First-principles data

crystal & space group & system & theory & remark & result & measured \\
\hline
Cs3PS3 & R3m, no. 160 & +1.5% uniaxial strain along [1-100], other dimensions held & r²SCAN+D3(BJ) & - & ⟨ε∞⟩ 3.643; n∞ (orientational average) 1.909 & - \\
InSnI2Br & Cm & - & PBEsol & doubtful & ⟨ε∞⟩ 7.862; n∞ (orientational average) 2.804 & - \\
CdCa3O4 & Cmmm, no. 65 & - & r²SCAN+D3(BJ)-ATM & - & ⟨ε∞⟩ 3.884; n∞ (orientational average) 1.971 & - \\
NaCsSe & P4/nmm, no. 129 & - & r2SCAN & - & ⟨ε∞⟩ 3.745; n∞ (orientational average) 1.935; birefringence (ne − no) -0.008 & - \\
Cs2Rb2BeAsP & R3m & +0.75% biaxial strain in the (0001) plane & PBEsol & doubtful & ⟨ε∞⟩ 4.940; n∞ (orientational average) 2.223 & - \\
Rb2Li2HfSe4 & C222 & - & r2SCAN & - & ⟨ε∞⟩ 3.689; n∞ (orientational average) 1.921 & - \\
ZrBa2Li2Se4S & Cm, no. 8 & - & PBEsol & doubtful & ⟨ε∞⟩ 7.038; n∞ (orientational average) 2.653 & - \\
TiZnN2 & P3m1, no. 156 & - & r2SCAN & - & ⟨ε∞⟩ 10.74; n∞ (orientational average) 3.277 & - \\
Y2NBr3 & C2/m, no. 12 & - & r2SCAN & - & ⟨ε∞⟩ 3.906; n∞ (orientational average) 1.976 & - \\
TlKS & P3m1, no. 156 & - & r2SCAN & - & ⟨ε∞⟩ 5.081; n∞ (orientational average) 2.254 & - \\
SrLiP & P-6m2, no. 187 & - & PBEsol & doubtful & ⟨ε∞⟩ 8.529; n∞ (orientational average) 2.921 & - \\
ordered Cd0.5Zn0.5S & R3m, no. 160 & +3% shear strain between [0001] and [11-20] & PBEsol & doubtful & ⟨ε∞⟩ 6.320; n∞ (orientational average) 2.514 & - \\
MgO & P42/mnm, no. 136 & - & r²SCAN+D3(BJ) & - & ⟨ε∞⟩ 2.757; n∞ (orientational average) 1.660; birefringence (ne − no) -0.014 & MgO (Fm-3m): electronic permittivity 2.945, refractive index 1.74 (at 589 nm) \\
Cs2GaCl5 & I4mm & - & r2SCAN & - & ⟨ε∞⟩ 2.485; n∞ (orientational average) 1.576; birefringence (ne − no) -0.035 & - \\
HgN2 & C2/m, no. 12 & - & PBEsol & doubtful: two programs disagree under PBEsol & ⟨ε∞⟩ 6.491; n∞ (orientational average) 2.548 & - \\
Pb5Sn3O12 & P1, no. 1 & +0.5% biaxial strain in the (001) plane & PBEsol & doubtful & ⟨ε∞⟩ 7.425; n∞ (orientational average) 2.725 & - \\
ordered Cs0.5K1.5AuAs & Pm, no. 6 & - & PBEsol & doubtful & ⟨ε∞⟩ 7.495; n∞ (orientational average) 2.738 & - \\
Li6OTe2 & P-3m1, no. 164 & - & PBEsol & - & ⟨ε∞⟩ 6.076; direction-averaged lattice contribution to the thermal conductivity at room temperature 2.090 W m-1 K-1; in-plane (⊥ c) lattice thermal conductivity at room temperature 1.927 W m-1 K-1; c-axis lattice thermal conductivity at room temperature 2.417 W m-1 K-1; directionally averaged lattice thermal conductivity at room temperature without isotope scattering 2.116 W m-1 K-1; n∞ (orientational average) 2.465 & - \\
SnCdO3 & R3c, no. 161 & - & r²SCAN+D3(BJ) & - & ⟨ε∞⟩ 4.509; n∞ (orientational average) 2.123 & - \\
Ca4SeS5 & Cm & on the lattice of Ba4SeS5 & r2SCAN & doubtful: a control may not isolate what it is meant to, or may not be quite as described & ⟨ε∞⟩ 5.113 & - \\
ordered Ga0.2Al0.8As0.4P0.6 & I-4m2, no. 119 & - & PBEsol & doubtful & ⟨ε∞⟩ 9.410; n∞ (orientational average) 3.068 & - \\
two-layer pseudowollastonite (CaSiO3) & - & -1% biaxial strain in the (001) plane & r²SCAN+D4 & - & ⟨ε∞⟩ 2.730; n∞ (orientational average) 1.652 & unstrained CaSiO3 (pseudowollastonite, C2/c): refractive index 1.611 (at 589 nm) \\
Bi2Ge2O7 & C2/m & at 12 GPa & AM05 & - & ⟨ε∞⟩ 5.189; n∞ (orientational average) 2.278 & - \\
Mg3SeS2 & Cmcm, no. 63 & - & PBEsol & - & ⟨ε∞⟩ 5.949; n∞ (orientational average) 2.439 & - \\
Ca2PAt & R-3m, no. 166 & - & r²SCAN+D3(BJ) & - & ⟨ε∞⟩ 5.750; n∞ (orientational average) 2.398; birefringence (ne − no) -0.041 & - \\
ordered NaIn0.5Ga0.5H2 & Amm2, no. 38 & +0.8% uniaxial strain along [001] & SOGGA11 & doubtful: the k-mesh, or the interpolation on it, may be too coarse & ⟨ε∞⟩ 7.784 & - \\
Mg2GeO4 & Fd-3m & - & LDA & - & ⟨ε∞⟩ 3.326; n∞ (orientational average) 1.824; birefringence (ne − no) 0.000 & refractive index 1.769 (powder, at 589 nm, grain immersion in white light) \\
SnAg2MgS4 & I-42m, no. 121 & - & r2SCAN & doubtful & ⟨ε∞⟩ 5.920; n∞ (orientational average) 2.433 & - \\
PtPd2Cs2Se4 & Fmmm, no. 69 & - & PBEsol & doubtful & ⟨ε∞⟩ 7.261; n∞ (orientational average) 2.695 & - \\
AlAuS2 & C2/c, no. 15 & -1.5% biaxial strain in the (001) plane & PBEsol & doubtful & ⟨ε∞⟩ 9.147; n∞ (orientational average) 3.024 & - \\
ordered CdSiP1.5Sb0.5 & C2, no. 5 & - & PBEsol & doubtful & ⟨ε∞⟩ 12.89; n∞ (orientational average) 3.591 & - \\
InBiLaS4Cl & Cm, no. 8 & - & r2SCAN & - & ⟨ε∞⟩ 7.617; n∞ (orientational average) 2.760 & - \\